{"formula": "defect chalcopyrite HgGa2Se4", "sg": "I-4", "measured": "a = 5.7 Å", "xc": "optB86b-vdW", "lattice parameter a [Å]": 5.773, "lattice constant c [Å]": 10.893}
{"formula": "CsB3O5", "sg": "P212121", "measured": "volume 13.35 Å³/atom (diffraction)", "xc": "r²SCAN+D4", "volume per atom [Å3/atom]": 13.4}
{"formula": "RbSb", "sg": "P2₁2₁2₁", "measured": "band gap 0.88 eV", "xc": "vdW-DF-cx", "theoretical min. direct gap [eV]": 0.63}
{"formula": "NaCl-type TmAs", "measured": "formation enthalpy -72.8 kcal/mol (NaCl structure)", "xc": "r²SCAN+D3", "E_f [eV per atom]": -1.81}
{"formula": "CeSi", "sg": "Pnma", "measured": "a = 8.3, b = 3.955, c = 5.952 Å (diffraction, on the paper's own axes)", "xc": "r²SCAN0", "lattice parameter a [Å]": 8.290, "b [Å]": 3.999, "lattice constant c [Å]": 5.998}
{"formula": "A15 V3Ge", "sg": "Pm-3n", "xc": "OFR2", "magnetic moment [μB per atom]": 0.05}
{"formula": "zinc blende CuBr", "measured": "volume 23.03 Å³/atom (diffraction)", "xc": "r²SCAN+D3", "volume per atom [Å3/atom]": 22.1}
{"formula": "inverse spinel Fe₃O₄", "measured": "a = 8.39 Å (spinel, 293 K)", "xc": "BLYP", "lattice parameter a [Å]": 8.479}
{"formula": "orthorhombic BaZn₂As₂", "measured": "a = 10.01, b = 4.246, c = 10.91 Å (diffraction, on the paper's own axes)", "xc": "vdW-DF2", "lattice parameter a [Å]": 10.530, "b [Å]": 4.417, "lattice constant c [Å]": 11.365}
{"formula": "wurtzite CdSe", "sg": "P63mc", "measured": "bulk modulus 53 GPa", "xc": "vdW-DF-cx", "bulk modulus [GPa]": 50}
{"formula": "NbSe₃", "sg": "P2₁/m", "xc": "r²SCAN+D4", "bulk modulus [GPa]": 41}
{"formula": "black orthorhombic CsPbI₃", "case": "after r2SCAN+rVV10 structural relaxation", "xc": "HISS", "theoretical min. direct gap [eV]": 2.46}
{"formula": "RuO₂", "sg": "P4₂/mnm", "measured": "a = 4.51, c = 3.11 Å (tetragonal)", "xc": "revPBE+D3", "lattice parameter a [Å]": 4.499, "lattice constant c [Å]": 3.114}
{"formula": "R-phase BiFeO₃", "measured": "bulk modulus 100 GPa (powder, synchrotron XRD in a diamond anvil cell at room temperature)", "xc": "r²SCAN, Reuss's bound, as under hydrostatic pressure", "bulk modulus [GPa]": 104}
{"formula": "CsCl-type PdAl", "xc": "BEEF-vdW", "volume per atom [Å3/atom]": 14.7}
{"formula": "filled skutterudite CaFe₄Sb₁₂", "xc": "vdW-DF3-opt2", "magnetic moment [μB per atom]": 0.11}
{"formula": "KH₃Se₂O₆", "sg": "Pbcn", "xc": "r²SCAN+D4", "lattice parameter a [Å]": 15.984, "b [Å]": 6.135, "lattice constant c [Å]": 6.282}
{"formula": "spinel CdCr₂O₄", "xc": "r²SCAN+U", "remark": "the highest polar mode's", "transverse optical phonon frequency at the Γ point [1/cm]": 597}
{"formula": "GdCd₄O(BO₃)₃", "sg": "Cm", "xc": "vdW-DF-cx", "magnetic moment [μB per atom]": 0.39}
{"formula": "GdN", "sg": "Fm3̄m", "measured": "a = 4.98 Å", "xc": "HSE06+D3", "lattice parameter a [Å]": 4.916}
{"formula": "KF", "sg": "Fm3̄m", "measured": "highest zone-centre phonon 185.8 cm⁻¹", "xc": "PET-OMAD, harmonic, on a structure that the potential relaxed and DFT didn't", "remark": "without LO-TO splitting", "maximum zone-center phonon frequency (no LO-TO splitting) [1/cm]": 174}
{"formula": "Sr", "sg": "Fm3̄m", "measured": "a = 6.085 Å (α, fcc)", "xc": "r2SCAN meta-GGA", "lattice parameter a [Å]": 6.097}
{"formula": "Bi₂I₄O₁₃", "sg": "P2₁2₁2₁", "xc": "GGA-PBE", "E_f [eV per atom]": -0.59}
{"formula": "A15 Nb₃Al", "xc": "revPBE+D3", "m_spin(Nb) [μB]": 0.00}